Calculated properties

Formula & Symmetry & Case & measured & Method & Remark & Result \\
\hline
Zr$_5$S$_2$ & P-1 & neutral hydrogen in an interstitial position (H$_\text{i}$), supercell size: 28 atoms, chemical potential limit: S-rich & - & HSE06 & doubtful: it includes the strain energy of another functional's geometry & defect formation energy -0.58 eV \\
Ca2Pd2Bi & C2/c & (100) surface, 19.4 Å film & - & HSE06 & doubtful: this k-mesh is coarse for a metal & workfunction 2.74 eV \\
La$_2$Au$_3$AgAl$_4$ & P-4m2 & neutral missing lanthanum atom (v$_\text{La}$), 30-atom supercell, referenced to the pure elements & - & r²SCAN & - & defect formation energy 4.17 eV \\
WMo$_2$CrN$_4$ & P-6m2 & neutral missing molybdenum atom (v$_\text{Mo}$), cell size N$_{atoms}$ = 32 & - & r²SCAN & - & D(E) averaged from about 0.4 eV below to about 0.4 eV above E$_F$ 0.503 states/eV per atom \\
LaAgF4 & P4/mmm & (101) surface, 6.6 Å film & - & r2SCAN+D3(BJ) & - & electron affinity 2.83 eV \\
HfTi4N4 & I4/m & (001) surface, 8.4 Å film & - & HSE06 & doubtful: it includes the strain energy of another functional's geometry & surface energy per unit area 1.59 J m⁻² \\
MnCo$_2$Ge & P4/mmm & - & MnCo2Ge (Fm-3m): formation enthalpy = -126.4 kJ/mol, or -0.3275 eV/atom (powder, 298 K, high-temperature direct synthesis calorimetry) & AM05 & doubtful: it includes the strain energy of another functional's geometry & formation energy from the elements -0.22 eV per atom \\
Al2PAs & Pmn21 & (100) surface, 7.9 Å film & - & PBEsol & - & surface energy per unit area 0.80 J m⁻² \\
KGa$_3$ & F222 & aluminum substitutional on gallium (Al$_\text{Ga}$) (5-fold site), on 1 of 18 sublattice sites & - & r²SCAN & - & substitution energy E$_{sub}$ 0.27 eV \\
Y$_3$SnTe$_2$ & C2/c & phosphorus substitutional on tellurium (P$_\text{Te}$) (site 2 of 2), on 1 of 12 sublattice sites & - & r²SCAN & - & substitution energy E$_{sub}$ -0.36 eV \\
RbBeF$_3$ & P2$_1$2$_1$2$_1$ & neutral missing fluorine atom (v$_\text{F}$) (site 1 of 3), cell size N$_{atoms}$ = 40 & - & HSE06 & - & computed largest gap near E$_F$ 5.843 eV; computed highest occupied to lowest unoccupied eigenvalue gap 2.316 eV; total magnetic moment per cell 1 μB; largest local magnetic moment (spin contribution) 0.049 μB \\
ordered Ta$_{0.6}$Nb$_{0.4}$N & P-6m2 & neutral tantalum antisite on the niobium site (Ta$_\text{Nb}$), 40-atom supercell, referenced to the pure elements & - & vdW-DF & doubtful: it includes the strain energy of another functional's geometry & defect formation energy -0.01 eV \\
BiSF (11-20) surface & P6$_3$mc & film thickness 4.0 Å & - & HISS & - & electron affinity 2.97 eV \\
Zr$_8$Ni$_3$Au & C222 & platinum substitutional on nickel (Pt$_\text{Ni}$) (site 1 of 3), on 1 of 9 sublattice sites & - & HSE03 & - & D(E) averaged from about 0.4 eV below to about 0.4 eV above E$_F$ 0.937 states/eV per atom \\
NbW$_3$Se$_7$Te & P3m1 & sulfur substitutional on selenium (S$_\text{Se}$) (site 4 of 7), on 1 of 21 sublattice sites & - & LDA & doubtful: it includes the strain energy of another functional's geometry & substitution energy E$_{sub}$ -0.77 eV \\
LaBrI$_2$ & P2$_1$/m & - & - & SOGGA & doubtful: it includes the strain energy of another functional's geometry & formation energy from the elements -1.89 eV per atom \\
Sn$_3$Ge$_4$ & Cm & neutral missing tin atom (v$_\text{Sn}$) (site 1 of 6), supercell size: 42 atoms, chemical potential limit: Ge-rich & - & r2SCAN+D3(BJ)+SOC & doubtful: it includes the strain energy of another functional's geometry & defect formation energy 1.17 eV \\
KLi$_2$F$_3$ & I4/mmm & - & - & HSE06 & - & computed largest gap near E$_F$ 9.333 eV; computed highest occupied to lowest unoccupied eigenvalue gap 9.333 eV \\
BaSr$_4$La & Amm2 & - & - & HSE03 & - & D(E) averaged from about 0.4 eV below to about 0.4 eV above E$_F$ 1.539 states/eV per atom \\
RhCo$_5$Ni (11-20) surface & R3m & film thickness 5.0 Å & - & PBEsol & - & magnetization M 1.49 μB/atom \\
CsNa2H3 & Immm & Pb substituting for Na, 1 in 18 & - & r²SCAN & - & substitution energy E$_{sub}$ 2.29 eV \\
V$_2$Ru$_3$Fe$_3$ & R3m & chromium substitutional on vanadium (Cr$_\text{V}$) (14-fold site), on 1 of 8 sublattice sites & - & PBEsol & doubtful & a-axis lattice constant 4.130 Å; c 20.26 Å; average nearest-neighbor distance at the 14-coordinate dopant site 2.677 Å; ΔV/V (per-atom volumes) -0.388 % \\
Sn$_3$Ge$_7$Si$_2$ & P3m1 & aluminum substitutional on tin (Al$_\text{Sn}$) (next to 1 Ge and 3 Sn), on 1 of 9 sublattice sites & - & r²SCAN & - & a-axis lattice constant 4.087 Å; c 20.62 Å; average nearest-neighbor distance at the 4-coordinate dopant site 2.562 Å; ΔV/V (per-atom volumes) -1.436 % \\
CaTiF$_5$ & C2/c & sulfur substitutional on fluorine (S$_\text{F}$) (site 1 of 3), on 1 of 20 sublattice sites & - & PBEsol & - & total magnetic moment per cell 3 μB; largest local magnetic moment (spin contribution) 0.658 μB \\
Cd$_4$HgSeTe$_4$ & Cm & neutral missing tellurium atom (v$_\text{Te}$) (next to 4 Cd), cell size N$_{atoms}$ = 30 & - & mTASK & - & computed largest gap near E$_F$ 1.651 eV; computed highest occupied to lowest unoccupied eigenvalue gap 1.651 eV \\
Ga$_3$Al$_3$P$_4$As$_2$ & P-4m2 & neutral missing aluminum atom (v$_\text{Al}$) (next to 4 P), 24-atom supercell, referenced to the pure elements & - & r2SCAN+D4 & - & defect formation energy 5.42 eV \\
TiRuRhAl & F-43m & (110) surface, 8.5 Å film & - & r²SCAN & - & surface energy per unit area 2.64 J m⁻² \\
YScRuAg (110) surface & P4mm & film thickness 9.3 Å & - & optB88-vdW & doubtful & D(E) averaged from about 0.2 eV below to about 0.2 eV above E$_F$ 0.731 states/eV per atom \\
AgCu4Al2 & I4/mmm & (100) surface, 7.5 Å film & - & r2SCAN+D3(BJ)-ATM & - & workfunction 4.08 eV \\
Ca$_5$Pd$_2$ (001) surface & C2/c & film thickness 7.6 Å & - & LDA & doubtful: it includes the strain energy of another functional's geometry & surface energy per unit area 0.80 J m⁻² \\
BaZn$_2$ (110) surface & Imma & film thickness 8.4 Å & - & r²SCAN & - & workfunction 2.64 eV \\
rock-salt PuTe (110) surface & - & film thickness 8.7 Å & - & PBEsol+SOC & - & magnetization M 2.73 μB/atom \\